formula	symmetry	case	method	remark	result	expt.
Au2Cu2SbSn	I4mm, tetragonal	(100)-oriented surface, 4.2 Å thick	PBEsol	-	E_vac − EF 4.12 eV	-
Pt3W	P6_3/mmc, hexagonal	-	HSE06	-	mean density of states in a window of roughly ±0.4 eV centred on EF 0.444 states/eV per atom	-
LaSTe2	Cmcm, orthorhombic	two-dimensional crystal, 2L	HSE06+D3(BJ)	-	mean density of states in a window of roughly ±0.2 eV centred on EF 0.141 states/eV per atom	-
TiCoGe	Pnma	(100) surface, 12.3 Å film	r2SCAN	-	mean density of states in a window of roughly ±0.2 eV centred on EF 0.511 states/eV per atom	-
Co2PtV	P4/mmm, tetragonal	-	r2SCAN	doubtful	mean density of states in a window of roughly ±0.4 eV centred on EF 0.699 states/eV per atom; spin polarization near EF -77.48 %; largest on-site spin moment 1.686 μ_B	-
CdI2-type cobalt dibromide	-	two-dimensional crystal, 4L	r2SCAN+rVV10	-	average nearest-neighbor distance 2.578 Å; geometric thickness (center to center of the outermost atoms) 21.11 Å; average interlayer spacing 6.086 Å	-
Cu6MgSi2	P4/mmm, tetragonal	neutral Mg vacancy defect (v_Mg), 36-site supercell	PBEsol	-	mean density of states in a window of roughly ±0.4 eV centred on EF 0.314 states/eV per atom	-
Al2MgPdPt2Zr3	Cm, monoclinic	-	r2SCAN+SOC	-	mean density of states in a window of roughly ±0.4 eV centred on EF 0.522 states/eV per atom	-
AuNbZr2	P4/mmm, tetragonal	(110)-oriented surface, 7.3 Å thick	r2SCAN+SOC	-	surface formation energy 1.79 J/m2	-
BaCr2O8Pb	I-4, tetragonal	-	HSE06	-	heat of formation -1.82 eV/atom	-
ordered YAs0.5Sb0.5	P6_3/mmc, hexagonal	(11-20)-oriented surface, 10.4 Å thick	HSE06	-	E_vac − EF 3.96 eV	-
Hf3TiN	Amm2	-	r2SCAN+rVV10+SOC	doubtful: the cell and its end members may not have kept one structure	mixing energy relative to Ti4N and Hf4N in the Cmmm structure 26.15 meV atom⁻¹	-
Ge2P2Sr	R-3m, rhombohedral	two-dimensional crystal, 1L nanosheet	rev-vdW-DF2	-	ionization energy 4.63 eV	-
As2In4NP	Pmm2, orthorhombic	Ge substitutional on P (Ge_P), 1 of 4 replaced	LDA	doubtful: it includes the strain energy of another functional's geometry	energy of substitution 1.20 eV	-
AlLuPt	Pnma, orthorhombic	(100)-oriented surface, 10.0 Å thick	r2SCAN+SOC	-	E_vac − EF 2.98 eV	-
ordered Cd0.5Zn0.5Se	R3m, rhombohedral	neutral Cd-on-Zn antisite (Cd_Zn) (site 1 of 2), 32-site supercell	HSE06	-	calculated widest DOS gap near the Fermi level EF 1.702 eV; calculated E_gap (HOMO-LUMO) 1.702 eV	undoped Cd0.5Zn0.5Se (alloy, F-43m): band gap 2.1 eV (experimental value quoted from Adachi's 2009 compilation)